Calculated properties

At the PET-OMAD-S (machine-learned potential) level, monoclinic ordered GeS₀.₂Te₀.₈ (space group Cm) (-1.2% biaxial strain in the (001) plane) shows a volume of 25 Å³ per atom.

At the GFN1-xTB (tight binding) level, rhombohedral ordered GaP₀.₂As₀.₈ (space group R3m) (+2% biaxial strain in the (0001) plane) shows a volume of 24 Å³ per atom.

According to GGA-PBE, TaNbN2 (space group C2/m) (at 3 GPa) has a volume of 11 Å³ per atom.

According to PET-OMat-S (machine-learned potential), FeCl2 (space group P42/mnm) (-0.8% biaxial strain in the (001) plane) (remark: not the ground state) has a volume of 21 Å³ per atom. Experiment gives unstrained FeCl2 (R-3m) a volume of 21.91 Å³/atom (diffraction).

At the GGA-PBE level, cubic MnCoNiGe (space group F4̄3m) shows a volume of 12 Å³ per atom.

According to WC, AuMn (space group Pm-3m) (remark: not the ground state) has a volume of 16 Å³ per atom.

At the GGA-PBEsol level, trigonal CoFe (space group P3̄m1) (-1% biaxial strain in the (10-10) plane) (remark: doubtful) shows a volume of 10 Å³ per atom. When unstrained CoFe (Pm-3m) is measured, the volume is 11.66 Å³/atom (diffraction).

At the MACE-MPA-0 (machine-learned potential) level, monoclinic AlTaN₂O (space group C2/m) shows a volume of 12 Å³ per atom.

According to DFT-LDA, monoclinic NbPtS₄ (space group C2/m) (at 0.5 GPa) has a volume of 18 Å³ per atom.

According to PET-OMat-S (machine-learned potential), orthorhombic FePtNi₂ (space group Pmma) (-1.2% uniaxial strain along [100]) has a volume of 12 Å³ per atom.

According to GGA-PBE, triclinic Si₃GeAs₄SeO (space group P1) has a volume of 25 Å³ per atom.

At the GGA-PBE level, tetragonal Ba₃HfSn₂O₉ (space group P4/mmm) shows a volume of 15 Å³ per atom.

At the GGA-PBE level, rhombohedral ZrHf₂Nb₂N₅ (space group R3m) shows a volume of 11 Å³ per atom.

According to r2SCAN meta-GGA, monoclinic La₄N₃F₃ (space group P2/m) (-1.5% biaxial strain in the (001) plane) has a volume of 18 Å³ per atom.

At the MACE-MPA-0 (machine-learned potential) level, rhombohedral ordered In₀.₇₅Ga₀.₂₅P (space group R3m) shows a volume of 25 Å³ per atom.

According to MEAM (force field), trigonal Co₃Cu₂ (space group P3m1) (+2% biaxial strain in the (0001) plane) has a volume of 12 Å³ per atom.